## orthorhombic TiNbAl2 (space group No. 47)
DFT-PBEsol results
heat of formation: -0.36 eV/atom

## orthorhombic CoNiGeSi (space group No. 25)
DFT-PBEsol results
average DOS within approximately ±0.2 eV of the Fermi level: 0.523 states/eV per atom
mean Fermi speed: 3.147 10⁵ m/s

## trigonal Mg2CdZnTe4 (space group No. 156)
DFT-r2SCAN results
reciprocal of the direction-averaged inverse hole effective mass: 0.378 mₑ

## orthorhombic Sn2GeSiO8 (space group No. 35)
mBJ results
theoretical energy band gap: 2.88 eV

## trigonal PbGe3 (space group No. 156)
DFT (LDA) results
heat of formation: 0.20 eV/atom

## ordered GeS0.5Se0.5, isolated sheet, uniaxial strain of +4% parallel to the shortest primitive vector, no Poisson relaxation
DFT-PBEsol results
theoretical energy band gap: 1.16 eV

## GeSiN2O (space group Cm)
DFT-PBE results
remark: doubtful
reciprocal of the direction-averaged inverse hole effective mass: 3.030 mₑ

## tetragonal MnRuCo2Pt2Ni2 (space group No. 123), (001) in-plane biaxial strain of -1.2%
DFT-r2SCAN results
volume: 12.7 Å³ per atom

## hexagonal BaScIr6Si4 (space group No. 191), at 12 gigapascals
DFT (LDA) results
theoretical energy band gap: 0.00 eV

## trigonal Cd2ZnS3 (space group No. 156)
Stillinger-Weber (force field) results
volume: 23.0 Å³ per atom

## monoclinic Se3Cl2 (space group No. 14), uniaxial strain ε = -1.2% along [100]
PBE+D3(BJ) results
E_strained − E_unstrained: 0.299 meV atom⁻¹
stress along the uniaxial loading direction (positive for tension): -0.278 GPa

## monoclinic ordered Ge0.125Si0.875 (space group No. 8), at 0.5 gigapascals
PET-MAD-S 1.6 (machine-learned potential) results
volume: 20.3 Å³ per atom

## monoclinic ordered Ge0.8125Si0.1875 (space group No. 8), uniaxial strain ε = -1% along [010]
DFT-PBE results
volume: 23.1 Å³ per atom

## tetragonal FePt2Ni9 (space group No. 123), (110) in-plane biaxial strain of +3%
LDA (VWN) results
net magnetization: 0.75 μB/atom

## trigonal S (space group No. 152), (11-20) in-plane biaxial strain of +1.6%
PET-OMat-S+D3(BJ) (machine-learned potential) results
volume: 23.5 Å³ per atom
experimental value: unstrained S (Fddd): volume = 25.32 Å³/atom (diffraction)

## rhombohedral La2PbHfO6 (space group No. 148), at 2 gigapascals
DFT-PBE results
volume: 16.2 Å³ per atom